Computed values

[SCAN+rVV10] Ir2Rh3Ag (P3m1, No. 156), -0.75% strain applied along the [0001] axis: density of electronic states g(E) within roughly 0.2 eV on either side of the Fermi level = 1.077 states/eV per atom, ΔE vs. the undeformed cell = 0.740 meV/atom, stress along the uniaxial loading direction (positive for tension) = -2.433 GPa
[GFN1-xTB (tight binding)] PtS (Fm-3m): average volume per atom = 17.0 Å³/atom [observed: PtS (P42/mmc): volume = 18.36 Å³/atom (diffraction)]
[PET-OMAD-S (machine-learned potential)] ZnV2Se4 (C2/m, No. 12), ε_biax = +0.5% in the (001) plane: average volume per atom = 17.9 Å³/atom
[HSE06] corundum-type Mg4Ta2O9 (P-3c1, No. 165), at p = 6 GPa: relative change in volume ΔV/V0 = -3.318 %